DFT results

Formula, Space group, Case, observed, Method, Remark, Result
Mg2GeSiO6, Cc, -, -, SevenNet-0 (machine-learned potential), -, bulk modulus B_0 91 GPa
Sb2Ga2N3As, Cm, -, -, PET-OMAD-S (machine-learned potential), -, E_f 0.05 eV per atom
InGaAs2, P3m1, on the lattice of InGaP2, -, GGA-PBE, -, average nearest-neighbor distance ⟨d_NN⟩ 2.457 Å; mean distance between the arsenic site and the 4 closest atoms 2.487 Å
GaAlS3, R-3, -, -, SevenNet-l3i5 (machine-learned potential), -, lowest zone-center optical phonon frequency (negative if imaginary) 74.67 cm-1
HfTiGe2O8, C222, -, -, r²SCAN, doubtful: it includes the strain energy of another functional's geometry, E_f -2.59 eV per atom
CrTi3MoN5, I4mm, -, -, PET-OMat-S (machine-learned potential), not the ground state, cell volume per atom 9.5 A^3/atom
GaAlAsBi, I212121, -, -, MACE-MPA-0 (machine-learned potential), -, cell volume per atom 28.1 A^3/atom
MgZn4O5, R-3m, -0.5% equibiaxial strain in (0001), -, GGA-PBEsol, -, energy difference ΔE with respect to the unstrained lattice 0.604 meV/atom; average in-plane stress (tensile positive) -1.721 GPa
Sr3TlMnO6, C2/c, -, -, PBE+U, -, "calculated gap between occupied and unoccupied bands at the sampled k-points (may overestimate the band gap, reported as 0 below 0.1 eV) 0.72 eV"
GeSi4C5, P3m1, -, -, PET-OMAD-S (machine-learned potential), -, bulk modulus B_0 206 GPa
TiTaN, Cmmm, -, -, GGA-PBE, -, E_f -1.07 eV per atom
K2PtH4, I4/mmm, -, -, r2SCAN+rVV10, -, cell volume per atom 17.7 A^3/atom
CuMnO2, P-1, -1.5% uniaxial deformation along [001], -, GGA-PBE, doubtful, hole effective mass m_h* harmonically averaged over directions 3.036 m0
Ag5FBr4, I4/mmm, at 1.5 GPa, -, GFN1-xTB (tight binding), -, calculated E_gap 1.23 eV
SnZnO2, Pm, -, -, HSE, -, calculated E_g (direct) 1.293 eV
GaInSe3, -, atomically thin sheet, -, HSE, -, calculated E_g (direct) 0.863 eV
As4Se3S3, -, "sheet, +1% uniaxial strain along a shortest lattice vector", -, GGA-PBE, doubtful, electron affinity (EA) 3.68 eV
Ni, Fm-3m, no spin, -, AM05, doubtful, density of states within about 0.4 eV of the Fermi energy 2.190 states/eV per atom
RbCaI3, Pnma, -, -, GGA-PBE, -, E_f -1.79 eV per atom
WMoO2S2, P-6m2, -1% equibiaxial strain in (0001), -, PBE+D3(BJ), -, strain perpendicular to the (0001) plane 0.468 %
Mo4SSe7, Pm, -2% uniaxial deformation along [100], -, r2SCAN+D3(BJ), -, hole effective mass m_h* harmonically averaged over directions 0.950 m0; energy difference ΔE with respect to the unstrained lattice 4.663 meV/atom; stress along the uniaxial loading direction (positive for tension) -3.750 GPa
CdZn3S2Se2, P3m1, at 6 GPa, -, GGA-PBE, without LO-TO splitting, highest phonon wavenumber at q = 0 (without LO–TO splitting) 338 cm-1
CdInAlO4, R3m, +0.75% biaxial strain in the (0001) plane, -, LDA, doubtful, hole effective mass m_h* harmonically averaged over directions 2.663 m0
K2SnWO6, P4/mmm, -, -, GGA-PBE, -, density of states within about 0.2 eV of the Fermi energy 0.086 states/eV per atom
SbAlP2, Cm, -, -, GGA-PBE, -, electron effective mass m* 0.25 m0
HfZrO4, Pc, "under biaxial strain of -2.4% in the (001) plane, other dimensions fixed", -, GGA-PBEsol, -, energy difference ΔE with respect to the unstrained lattice 20.23 meV/atom; average in-plane stress (tensile positive) -12.28 GPa
CsNb2VO8, P-3, -, -, PBE+U, -, maximum spin magnetic moment on a single atom 0.000 Bohr magnetons
TaVMoSi6, P2, -, -, LDA, -, density of states within about 0.2 eV of the Fermi energy 0.402 states/eV per atom
Ti4VN5, R-3m, "under biaxial strain of +2.25% in the (11-20) plane, other dimensions fixed", -, MACE-MPA-0 (machine-learned potential), -, energy difference ΔE with respect to the unstrained lattice 15.88 meV/atom; average in-plane stress (tensile positive) 11.59 GPa
1T-TaS2, -, at 2 GPa, "TaS2 (2H, P63/mmc) at ambient pressure: highest zone-centre phonon = 400 cm⁻¹ (Raman spectroscopy)", LDA, without LO-TO splitting, highest phonon wavenumber at q = 0 (without LO–TO splitting) 392 cm-1
Ho3Co3Ge4, I-43d, -, -, GGA-PBE, -, cell volume per atom 18.3 A^3/atom
Hg2In, I4/mmm, -, -, WC, -, density of states within about 0.2 eV of the Fermi energy 0.349 states/eV per atom; average Fermi velocity 13.08 10⁵ m/s